Computed values

CrW2O6 in Cm by r2SCAN+U → heat of formation -2.16 eV/atom
SrLaMn₂O₆ in No. 225 by r2SCAN → heat of formation -2.84 eV/atom
CaPd₂Zn₃ in No. 191 by r2SCAN → heat of formation -0.60 eV/atom
CsVO2 in Pnma by PBE+U → heat of formation -2.11 eV/atom
Hf₃(BO₃)₄ in No. 155 by PBE → heat of formation -2.87 eV/atom
Te in No. 142 by PBE → heat of formation 0.08 eV/atom; vs observed: Te (amorphous): formation enthalpy = 2.7 kcal/mol (298 K, amorphous precipitate)
shandite-type Rh₃Tl₂S₂ by r2SCAN+rVV10 → heat of formation -0.41 eV/atom
Zn₂WPN₅ in No. 9 by r2SCAN → heat of formation -0.43 eV/atom
KAgAu₂Se₂ in No. 13 by HSE06 → heat of formation -0.52 eV/atom
K3SiF7 in R-3 by PBE → heat of formation -3.05 eV/atom
MgPo in No. 186 by HSEsol → heat of formation -0.75 eV/atom
KSb(BF₄)F₃ in No. 31 by PBE → heat of formation -2.70 eV/atom
V₂CH in No. 60 by r2SCAN → heat of formation -0.51 eV/atom
CsPbTaO₅ in No. 12 by r2SCAN → heat of formation -2.09 eV/atom
Rb₂VCl₄F₂ in No. 12 by r2SCAN+rVV10 → heat of formation -2.40 eV/atom
Ho₃Au₃Bi₄ in No. 220 by PBE → heat of formation -0.64 eV/atom
LiNi₃Si₂O₈ in No. 166 by r2SCAN+U → heat of formation -2.10 eV/atom
Tl2Cd3Se4 in P-4m2 by r2SCAN+rVV10 → heat of formation -0.59 eV/atom
LiLaSi in No. 109 by r2SCAN → heat of formation -0.50 eV/atom
EuHgSn in No. 186 by r2SCAN → heat of formation -0.65 eV/atom
CsNaSe in No. 194 by PBE → heat of formation -1.05 eV/atom
cubic Laves phase ScCo₂, non-spin-polarized by PBE → heat of formation -0.34 eV/atom; vs observed: ScCo2 (Fd-3m): formation enthalpy = -97.5 kJ/mol (give or take 0.022, by direct synthesis calorimetry)
rock salt CeN by PBE → heat of formation -1.46 eV/atom; vs observed: formation enthalpy = -340.2 kJ/mol (oxide-melt drop solution calorimetry)
Li₃TaO₄ in No. 121 by HSE06 → heat of formation -2.53 eV/atom